r²SCAN predicts that the (001) surface of MgCuAl2 [Cmcm] (3.6 Å film) (remark: doubtful: it includes the strain energy of another functional's geometry) has a surface energy γ of 1.60 J m⁻². r²SCAN+D3(BJ)-ATM predicts that a Bi-on-Se substitution (Bi_Se) (next to 3 Mo) in ordered W0.25Mo0.75S1.25Se0.75 [Pm] (1 in 6) (remark: doubtful: it includes the strain energy of another functional's geometry) has a substitution energy E_sub of 2.19 eV. r²SCAN predicts that barium pernitride [C2/c] has an a-axis lattice constant of 7.166 Å, a lattice parameter b of 4.411 Å and a lattice constant c of 7.254 Å. Experimentally, it has a = 7.161, b = 4.378, c = 7.219 Å (298 K, powder X-ray diffraction, on the paper's own axes). PBEsol predicts that ordered CuI0.25Br0.75 [P-43m] has a highest zone-center phonon frequency of the computed cell of 168.4 1/cm and an enthalpy of mixing ΔH_mix from the F-43m end members CuI and CuBr of 4.955 meV atom⁻¹. PBE predicts that the ordered Si0.5Ge0.25Sn0.25(11-20) surface [P3m1] (6.2 Å film, hydrogen-capped) has an E_vac − E_CBM of 3.11 eV. LAK predicts that the 4H-germanium(0001) surface (13.4 Å film, hydrogen-capped) has an E_vac − E_CBM of 3.83 eV. GFN1-xTB (tight binding) predicts that In3AlGa2N6 [P31m] has a V/N of 14.9 Å^3/atom. PBE gives the AuGe2(311) surface [Fm-3m] (9.3 Å film) an E_vac − E_F of 4.43 eV. LDA predicts that the (100) surface of naumannite (silver(I) selenide) (4.5 Å film) has an E_vac − E_CBM of 4.38 eV. PBE predicts that the (11-20) surface of LiCl [P63mc] (5.9 Å film) has an IP of 7.43 eV. PBE gives the PdPtS2(100) surface [P2/m] (9.2 Å film) a surface energy γ of 0.58 J m⁻². PBE0@PBE gives the (10-11) surface of Li2SnN2 [P-3m1] (10.1 Å film) an IP of 4.90 eV. PBE predicts that the (001) surface of KSbSe2 [P2/c] (6.3 Å film) has an E_vac − E_CBM of 3.78 eV. GFN1-xTB (tight binding) predicts that ordered Sn0.0625Ge0.0625Si0.875 [Cm] has a Hill shear modulus of 42.51 GPa, a Young's modulus E in the Hill approximation of 108.7 GPa, a highest zone-center phonon frequency of the computed cell of 468.5 1/cm, an enthalpy of mixing ΔH_mix from the C2/m end members GeSi7 and SnSi7 of -0.643 meV atom⁻¹, a Poisson's ratio (Voigt–Reuss–Hill average) of 0.279 and a Vickers hardness (empirical model) of 6.419 GPa. SevenNet-0 (machine-learned potential) predicts that KLiNb2O6 [R3] has a C11 of 93.58 GPa, a C12 of 53.94 GPa, a C13 of 25.27 GPa, a C33 of 156.7 GPa, a C44 of -97.73 GPa and a highest zone-center phonon frequency of the computed cell of 873.6 1/cm. HSE06@PBE predicts that the HfSnS4(110) surface [Imma] (7.7 Å film) has a calculated band gap E_g of 1.82 eV. PBE gives the lanthanum copper oxyselenide(100) surface [P4/nmm] (4.1 Å film) an IP of 3.99 eV. PBEsol predicts that the Cd3SeTe2(010) surface [Imm2] (13.5 Å film) has an IP of 5.33 eV. PBEsol predicts that the TiCrN2(110) surface [P4/mmm] (8.3 Å film) has a N(E) within ~0.2 eV of E_F of 0.457 states/eV per atom, a spin polarization near E_F of 30.60 % and a largest local magnetic moment (spin contribution) of 2.183 μB. MACE-MPA-0+D3(BJ) (machine-learned potential) gives the Li4SrN2(110) surface [I4_1/amd] (4.0 Å film) a surface energy γ of 1.65 J m⁻². PBEsol predicts that SrCdF4 [R-3m] (remark: doubtful) has a directionally averaged hole effective mass (harmonic mean) of 4.085 mₑ. PBE+D3(BJ) predicts that ordered Cd0.125Hg0.25Zn0.625S [Pm] has a directionally averaged hole effective mass (harmonic mean) of 0.390 mₑ and an enthalpy of mixing ΔH_mix from the Pm end members Hg3Zn5S8 and Cd3Zn5S8 of 0.115 meV atom⁻¹. PBE gives a Hg-on-Al substitution (Hg_Al) (6-fold site) in Ga2Al2SiO8 [Cm] (1 in 4) (remark: doubtful) a net spin magnetic moment per cell of 0.499 μB and a largest local magnetic moment (spin contribution) of 0.114 μB. LDA gives NbSiAs [P4/nmm] a N(E) within ~0.2 eV of E_F of 0.201 states/eV per atom.